{"formula": "Ta2Nb", "sg": "I4/mmm", "case": "(100)-oriented surface, d_slab = 8.2 Å", "xc": "PBEsol", "average DOS within approximately ±0.2 eV of the Fermi level [states/eV per atom]": 0.910}
{"formula": "Mg2Rh5GaB2", "sg": "P4/mbm", "case": "Al_{B} defect, 1 out of 8", "xc": "HSE06", "substitution energy [eV]": 0.8}
{"formula": "La4CuZn", "sg": "P4/mmm", "case": "Cd substituting for Cu, 1 in 4", "xc": "vdW-DF-cx", "remark": "doubtful: it includes the strain energy of another functional's geometry", "substitution energy [eV]": -0.4}
{"formula": "HfIn2", "sg": "I41/amd", "case": "(001) surface, 13.4 Å film", "xc": "MS-B86bl", "remark": "doubtful: it includes the strain energy of another functional's geometry", "surface energy [J/m^2]": 1.2}
{"formula": "Sr2CaCr3Ni3P6", "sg": "F222", "xc": "r2SCAN", "formation energy per atom [eV atom⁻¹]": -0.8}
{"formula": "La2CoNiO6", "sg": "R-3", "case": "(11-20) surface, 10.9 Å film", "xc": "PBEsol", "remark": "doubtful", "work function φ [eV]": 5.2}
{"formula": "CdHg2STe2", "sg": "Imm2", "xc": "PET-OMat-S (machine-learned potential)", "G_VRH [GPa]": 13.43, "Hill-averaged Young's modulus [GPa]": 35.95, "Poisson's ratio (Voigt–Reuss–Hill average)": 0.339, "polycrystalline longitudinal sound velocity [km s⁻¹]": 2.870, "speed of sound (shear waves, polycrystal) [km s⁻¹]": 1.417, "Debye temperature Θ_D from the average sound velocity [K]": 147.4}
{"formula": "SiS", "case": "neutral S vacancy in a sheet, 48-atom cell", "xc": "r2SCAN", "thickness t measured between outermost atomic centres [Å]": 4.209, "mean outward NN displacement Δr around the defect [Å]": -0.190, "largest displacement of a host atom [Å]": 0.389}
{"formula": "InBiS2", "case": "(100) thin film, ≈12-Å-thick layer with the outermost S substituted by Te, indices in the ordered crystal's lattice basis", "xc": "HISS+SOC", "remark": "doubtful", "work function φ [eV]": 4.6}
{"formula": "Bi2Sb2S3Te3", "sg": "P2/m", "case": "sheet, 1 layer", "xc": "rVV10", "ionisation energy [eV]": 5.3}
{"formula": "Au8Ag", "sg": "I4/mmm", "case": "(110)-oriented surface, d_slab = 18.3 Å", "xc": "MS0", "remark": "doubtful: it includes the strain energy of another functional's geometry", "surface energy [J/m^2]": 1.1}
{"formula": "ordered In0.2Ga0.8P", "sg": "R3m", "case": "neutral V_{Ga} defect (site 2 of 4), 30-atom simulation cell", "xc": "r2SCAN", "calculated maximum gap around the Fermi energy [eV]": 1.304, "calculated E_LUMO − E_HOMO [eV]": 0.000}
{"formula": "YSc8", "sg": "I4/mmm", "case": "(110)-oriented surface, d_slab = 13.8 Å", "xc": "r2SCAN", "mean nearest-neighbour (NN) spacing [Å]": 3.189, "geometric slab thickness excluding atomic radii [Å]": 11.47, "shortest interatomic contact [Å]": 3.136}
{"formula": "K2NaIrH6", "sg": "Fm-3m", "xc": "BLYP", "calculated maximum gap around the Fermi energy [eV]": 2.494, "calculated E_LUMO − E_HOMO [eV]": 2.494}
{"formula": "MgYLuNi9", "sg": "R3m", "xc": "r2SCAN", "remark": "doubtful", "net magnetization [Bohr magnetons per atom]": 0.2}
{"formula": "ordered NiSi0.5Ge0.5", "sg": "P2_1", "xc": "OFR2", "remark": "doubtful: it includes the strain energy of another functional's geometry", "formation energy referenced to the P213 phases of NiSi and NiGe [meV per atom]": 21.63}
{"formula": "WCo2Pt", "sg": "I-4m2", "case": "(100)-oriented surface, d_slab = 9.1 Å", "xc": "LDA", "work function φ [eV]": 5.2}
{"formula": "half-Heusler TaIrGe", "case": "(110)-oriented surface, d_slab = 10.5 Å", "xc": "r2SCAN+D3(BJ)", "calculated energy gap [eV]": 0.0, "experimental value": "bulk TaIrGe (cubic half-Heusler (LiAlSi-type), F-43m): band gap = 1.64 eV (ceramic, 300 K, UV-vis diffuse reflectance)"}
{"formula": "SrAgCrSe3", "sg": "P2_1/m", "case": "neutral V_{Cr} defect, 24-atom simulation cell", "xc": "r2SCANh", "remark": "doubtful: the moment doesn't fit the electron count, so bands are partly filled on this k-mesh", "calculated maximum gap around the Fermi energy [eV]": 0.778, "calculated E_LUMO − E_HOMO [eV]": 0.000, "net spin magnetic moment per cell [Bohr magnetons]": 7.499, "maximum spin magnetic moment on a single atom [Bohr magnetons]": 3.240}
{"formula": "AlB2-type hafnium diboride", "sg": "P6/mmm", "case": "F_{B} defect, 1 out of 16", "xc": "r2SCAN+SOC", "average DOS within approximately ±0.4 eV of the Fermi level [states/eV per atom]": 0.170}
{"formula": "Zn2HfO4", "sg": "Imma", "case": "neutral V_{Hf} defect, 28-atom simulation cell", "xc": "PBEsol+SOC", "net spin magnetic moment per cell [Bohr magnetons]": 3.998, "maximum spin magnetic moment on a single atom [Bohr magnetons]": 0.604, "largest absolute orbital contribution to an atom's magnetic moment [Bohr magnetons]": 0.005}
{"formula": "UHg2", "sg": "P6/mmm", "case": "(10-10)-oriented surface, d_slab = 13.2 Å", "xc": "PBEsol", "mean nearest-neighbour (NN) spacing [Å]": 2.945, "geometric slab thickness excluding atomic radii [Å]": 11.96, "shortest interatomic contact [Å]": 2.940}
{"formula": "MnCo2Ge", "sg": "Fm-3m", "case": "Ni substituting for Mn, 1 in 8", "xc": "r2SCAN", "average DOS within approximately ±0.4 eV of the Fermi level [states/eV per atom]": 0.357, "spin polarization near the Fermi level [%]": 50.06, "net spin magnetic moment per cell [Bohr magnetons]": 39.04, "maximum spin magnetic moment on a single atom [Bohr magnetons]": 3.286}
{"formula": "FrLuSe2", "case": "(11-20) thin film, slab thickness of about 8 Å, surface indexed in the ordered cell", "xc": "PBEsol", "EA [eV]": 2.3}